First-principles data

When YIn3 (space group I4/mmm) is calculated with r2SCAN, the volume per atom is 25.0 Å³ per atom. In experiments on YIn3 (Pm-3m), the volume is 24.33 Å³/atom (diffraction).
We ran TPSS on CsNaCdS2 (cesium sodium cadmium sulfide) (space group I-4m2) and found that its volume per atom is 29.0 Å³ per atom.
When boron monoselenide (BSe) (space group R-3m) ((0001) biaxial strain, ε = -0.8%) is calculated with r2SCAN+D3(BJ) (remark: doubtful: the cell may not be fully relaxed), the volume per atom is 15.9 Å³ per atom.
When MgGa2Se2STe (space group P1) is calculated with PET-OMat-S (machine-learned potential), the volume per atom is 27.3 Å³ per atom.
We ran PET-OMat-S (machine-learned potential) on the Gd-Rh-Zn compound Gd3RhZn2 (space group P4/mmm) and found that its volume per atom is 22.7 Å³ per atom.
We ran r2SCAN on the Au-Ag-Sn compound AuAg4Sn (space group C2/m) and found that its volume per atom is 18.3 Å³ per atom.
When MgCd2HgS4 (space group I-42m) (-1% biaxial strain in the (001) plane) is calculated with r2SCAN, the volume per atom is 24.7 Å³ per atom.
We ran HSE06 on the Ni-Rh-Ga compound NiRh2Ga3 (space group P4/mmm) and found that its volume per atom is 13.0 Å³ per atom.